* aluminum antimonide (AlSb) in #63: PBEsol+D3(BJ) (remark: doubtful: it relaxed to a cell whose proportions differ from the given one's by over 8%) mean atomic volume 21.7 Å3/atom; vs experiment: AlSb (F-43m): volume = 28.86 Å³/atom (diffraction)
* Heusler LiAg2Sn in Fm-3m: BLYP C44 32.23 GPa, ν (Hill average) 0.377
* RuIrCuAl in #99: SevenNet-l3i5 (machine-learned potential) lowest zone-center optical phonon frequency (negative if imaginary) 128.7 cm^-1
* Ba2LaNbO6 in C2/m, -1% biaxial strain in the (100) plane: PET-OMAD-S+D3(BJ) (machine-learned potential) energy relative to the unstrained structure 2.367 meV atom⁻¹, mean in-plane stress (negative in compression) -2.439 GPa
* rock-salt tantalum carbide in #225, +1% uniaxial strain along [111]: rev-vdW-DF2 mean atomic volume 11.2 Å3/atom; vs experiment: unstrained TaC (Fm-3m): volume = 11.04 Å³/atom (diffraction)
* Ce2NAs in P3m1: GGA-PBEsol net spin moment 0.50 μB/atom
* RbInTe2 in #140: GGA-PBE lowest zone-center optical phonon frequency (negative if imaginary) 44.02 cm^-1
* Ta2WCN2 in #6, +2.4% biaxial strain in the (010) plane, other dimensions held: PET-MAD-S 1.6 (machine-learned potential) energy relative to the unstrained structure 27.27 meV atom⁻¹, mean in-plane stress (negative in compression) 15.63 GPa
* Cd4TeSSe2 in P3m1, +3% biaxial strain in the (0001) plane: GGA-PBEsol (0001) out-of-plane strain -2.758 %
* Cd4ZnS3Te2 in I4mm: MACE-MPA-0 (machine-learned potential) lowest zone-center optical phonon frequency (negative if imaginary) -151.1 cm^-1
* divanadium carbide (V2C) in #227: GGA-PBEsol mean atomic volume 10.7 Å3/atom; vs experiment: V2C (Pbcn): volume = 10.99 Å³/atom (diffraction)
* ordered In0.75Al0.25As in #156: GGA-PBEsol bulk modulus B_0 57 GPa
* CoCuGeSi in Pmc21, +2.4% uniaxial strain along [010], other dimensions held: PET-OMat-S (machine-learned potential) energy relative to the unstrained structure 3.884 meV atom⁻¹, uniaxial stress σ (positive in tension) 3.716 GPa
* CuZr in Pm-3m, -0.5% uniaxial strain along [110]: r²SCAN mean atomic volume 17.2 Å3/atom
* Ge2C3 in #160: GGA-PBEsol electronic density of states near the Fermi level (within about 0.2 eV) 0.131 states/eV per atom
* ScInSe3 in #119, -3% biaxial strain in the (001) plane: PET-OMAD-S (machine-learned potential) energy relative to the unstrained structure 17.95 meV atom⁻¹, mean in-plane stress (negative in compression) -3.934 GPa
* VRhAl in #189: GGA-PBE net spin moment 0.00 μB/atom
* K2CuMnF6 in #99: PBE+U enthalpy of formation -2.71 eV per atom
* BaVF7 in #11: r²SCAN calculated gap between occupied and unoccupied bands at the sampled k-points (may overestimate the band gap, reported as 0 below 0.1 eV) 2.52 eV
* In3Se2S in #8: r²SCAN+rVV10 (remark: doubtful: it includes the strain energy of another functional's geometry) enthalpy of formation -0.67 eV per atom
* Li3SrScTe4 in #215: SevenNet-0+D3(BJ) (machine-learned potential) polycrystalline longitudinal sound velocity 3.146 km/s, transverse acoustic velocity v_T in polycrystalline form 1.316 km/s, Debye temperature Θ_D from the average sound velocity 138.4 K
* ZrW4C5 in #187, on the lattice of NbW4C5: DFT-LDA electronic density of states near the Fermi level (within about 0.2 eV) 0.339 states/eV per atom
* Zr2Ni2GeSi3 in #6: LAK electronic density of states near the Fermi level (within about 0.2 eV) 0.520 states/eV per atom
* TaNb3Sb4 in Pmm2: GGA-PBE mean atomic volume 21.8 Å3/atom